DFT results

[TPSS] GeSi3O8 (C2), +1.6% uniaxial strain along [010], other dimensions held: computed minimum direct energy gap = 5.170 eV
[DFT-PBE] SnGeSeTe (R3m), +3% uniaxial strain along [0001], other dimensions held: computed minimum direct energy gap = 0.509 eV
[GW (G₀W₀@PBE)] AlBP₂ (R3m): computed minimum direct energy gap = 2.317 eV
[PBE0] yttrium lead tantalum oxide (YPb₂TaO₆) (Amm2), uniaxial strain ε = +3% along [010]: computed minimum direct energy gap = 4.745 eV
[DFT-PBE] Cu2GaAlTe4 (I-4): computed minimum direct energy gap = 0.512 eV; vs experimental value: Cu2GaAlTe4 (alloy, I-42d): band gap 1.65 eV (film, optical absorption)
[GLLB-SC] Ga3AlO6 (Cm): computed minimum direct energy gap = 4.915 eV; vs experimental value: Al0.5Ga1.5O3 (alloy, monoclinic beta, C2/m): band gap 5.15 eV (film, XPS energy loss onset)
[HSE06@PBE] anatase HfO2 (I41/amd): computed minimum direct energy gap = 6.571 eV; vs experimental value: HfO2 (monoclinic, P21/c): smallest direct gap 5.61 eV (powder, 300 K, diffuse reflectance)
[DFT-HSE06] MgSiP₂ (P3m1): computed minimum direct energy gap = 0.391 eV; vs experimental value: MgSiP2 (chalcopyrite, I-42d): band gap 2.34 eV (UV-vis-NIR transmittance)
[DFT-PBE] Sn₃Ge₃N₈ (R3): computed minimum direct energy gap = 0.752 eV
[DFT-r2SCAN] rutile TiO₂ (P4₂/mnm): computed minimum direct energy gap = 2.312 eV; vs experimental value: smallest direct gap 3.2 eV (rutile)
[HSE06@PBE] BiInSb4Te9, sheet, -1.6% biaxial strain in its plane: computed minimum direct energy gap = 1.059 eV
[DFT (LDA)] Al₄PAsSb₂ (Pm), in the unit cell of Ga₄PAsSb₂: computed minimum direct energy gap = 0.760 eV
[GW (G₀W₀@PBEsol)] lead tin titanium oxide (Pb₂SnTiO₆) (Pmm2), shear strain of +2.25% between the [100] and [010] directions: computed minimum direct energy gap = 3.256 eV
[DFT-HSE06] HfGeO₄ (P4/nbm): computed minimum direct energy gap = 5.899 eV
[DFT-HSE06] tantalum niobium vanadium oxide (TaNb₂VO₁₀) (P4̄), biaxially strained by -3.6% in the (001) plane: computed minimum direct energy gap = 3.793 eV
[B3PW91] GaAl₂AsSb₂ (P3m1), -2.25% (0001) biaxial strain, out-of-plane dimension fixed: computed minimum direct energy gap = 1.244 eV